Simulation summary

When orthorhombic TaLaO$_4$ (at 6 GPa) is calculated with DFT-PBEsol, the volume per atom is 12.9 Å³/atom. In the lab, TaLaO4 (Cmc21) at ambient pressure shows a volume of 13.61 Å³/atom (diffraction). When MoO$_3$-II (P2$_1$/m) is calculated with GW (G0W0@PBE), the calculated energy gap is 3.23 eV. In experiments on MoO3 (α), the band gap is 3.0 eV (approximate, reported values vary from 2.7 to 3.2 eV). When La3Re2O10 (C2/m) is calculated with DFT-PBE, the volume per atom is 13.7 Å³/atom. In experiments on it, the volume is 13.31 Å³/atom (diffraction). When GaTi$_3$ (I4/mmm) is calculated with DFT-PBE (remark: doubtful: it includes the strain energy of another functional's geometry), the energy relative to the P63/mmc phase is 11.71 meV/atom. When Sr3ZrRuO7 (I4mm) is calculated with DFT-PBE, the spin polarization near the Fermi level is -51.06 % and the maximum site-projected spin moment is 1.510 μ_B. We ran DFT (LDA) on Sn$_2$Si$_2$CGe$_3$ (Amm2) (+0.5% uniaxial strain along [010]) and found that its density of states N(E) averaged over approximately E$_F$ ± 0.2 eV is 0.120 states/eV per atom. When Al$_2$PAs (P3m1) (+3% biaxial strain in the (0001) plane) is calculated with DFT-PBEsol, the strain energy is 20.05 meV/atom and the average in-plane stress (tensile positive) is 4.762 GPa. We ran PET-OMat-S (machine-learned potential) on Ta$_5$Ge$_3$ (I4/mcm) and found that its volume per atom is 16.8 Å³/atom. We ran DFT-PBEsol on WCoP (Pnma) (+1.2% shear strain between [010] and [001]) and found that its density of states N(E) averaged over approximately E$_F$ ± 0.4 eV is 0.619 states/eV per atom, its strain energy is 0.672 meV/atom and its τ is 1.504 GPa. When SnGeSi4 (Imm2) (+1.5% biaxial strain in the (001) plane) is calculated with DFT-PBEsol, the distance from Ge to its farthest first-shell neighbor is 2.436 angstrom and the lattice strain perpendicular to the (001) planes is -1.264 %. When CoPd (P-6m2) is calculated with optB88-vdW (remark: doubtful: it includes the strain energy of another functional's geometry), the formation enthalpy is 0.12 eV atom⁻¹. We ran DFT-PBE on TaTiO$_4$ (P-4m2) (on the lattice of YTaO4) and found that its total magnetic moment per atom is 0.15 Bohr magnetons per atom. We ran Tersoff (force field) on Ge$_5$Si$_7$ (Cm) and found that its Voigt–Reuss–Hill shear modulus is 55.37 GPa, its Young's modulus (Voigt–Reuss–Hill average) is 137.3 GPa, its ν (Hill average) is 0.240, its estimated Vickers hardness (empirical correlation) is 8.361 GPa, its polycrystalline longitudinal sound velocity is 6.635 km s⁻¹ and its polycrystalline shear wave velocity is 3.880 km s⁻¹. We ran SCAN on Al$_5$Cu$_2$Ni$_3$ (P4/mmm) (-1.5% uniaxial strain along [110]) (remark: doubtful: the k-mesh, or the interpolation on it, may be too coarse) and found that its density of states N(E) averaged over approximately E$_F$ ± 0.2 eV is 0.263 states/eV per atom. We ran AM05 on Ti$_2$Hf$_2$CN$_3$ (R3m) and found that its density of states N(E) averaged over approximately E$_F$ ± 0.2 eV is 0.361 states/eV per atom. When B2 CoFe (Pm-3m) is calculated with MEAM (force field) (remark: without LO-TO splitting), the highest-frequency Γ mode without LO–TO splitting is 287 cm^-1. When CuPt$_3$ (Pmmm) is calculated with MEAM (force field), the minimum optical phonon frequency ω$_{min}$ at the Γ point (imaginary modes negative) is 87.87 cm^-1. When AlNb$_3$CN$_3$ (Pmm2) is calculated with DFT-PBE, the density of states N(E) averaged over approximately E$_F$ ± 0.2 eV is 0.345 states/eV per atom. When LiZn (Fd-3m) is calculated with PET-OMat-S (machine-learned potential), the volume per atom is 14.6 Å³/atom. When it is measured, the volume is 15.14 Å³/atom (diffraction). When AlPN$_2$ (P-6m2) is calculated with PBE+D3(BJ), the bulk modulus is 101 GPa. When hexagonal GaYO$_3$ (P6$_3$cm) is calculated with DFT-PBEsol, the volume per atom is 12.2 Å³/atom. When Ga$_4$Ru$_3$ (C2/m) (+1% biaxial strain in the (100) plane) is calculated with DFT-r2SCAN, the density of states N(E) averaged over approximately E$_F$ ± 0.2 eV is 0.703 states/eV per atom. We ran DFT-PBEsol on Nb$_3$Se$_4$ (P6$_3$/m) and found that its bulk modulus is 85 GPa. When V$_2$Nb$_2$CN$_3$ (Cmmm) is calculated with PET-MAD-S 1.6 (machine-learned potential), the minimum optical phonon frequency ω$_{min}$ at the Γ point (imaginary modes negative) is 131.6 cm^-1. We ran DFT-r2SCAN on Re$_3$WO$_{12}$ (Pmm2) (remark: doubtful: it includes the strain energy of another functional's geometry) and found that its formation enthalpy is -1.72 eV atom⁻¹. When karrooite (Ti$_2$MgO$_5$) (+1% biaxial strain in the (100) plane) is calculated with DFT-PBEsol, the strain energy is 1.713 meV/atom and the average in-plane stress (tensile positive) is 2.469 GPa. When In2Ga3P3As2 (Cm) is calculated with DFT-PBE, the electron band mass is 0.04 m_0. We ran vdW-DF-cx on GaInP$_2$ (R-3m) (remark: doubtful) and found that its mean magnitude of the group velocity on the Fermi surface is 6.813 10⁵ m/s. When L12 InAg$_3$ is calculated with DFT (LDA), the minimum optical phonon frequency ω$_{min}$ at the Γ point (imaginary modes negative) is 105.7 cm^-1. We ran rev-vdW-DF2 on TiMoSe$_3$Te (P2$_1$/m) (-0.5% uniaxial strain along [100]) and found that its average transverse strain is 0.206 %. We ran PBE+U on pyrochlore V$_2$Y$_2$O$_7$ and found that its formation enthalpy is -3.25 eV atom⁻¹. We ran DFT-HSE06 on BaTiO3 (Amm2) (at 10 GPa) and found that its calculated energy gap is 3.28 eV. Experimentally, BaTiO3 (P4mm) at ambient pressure has a band gap of 3.15 eV.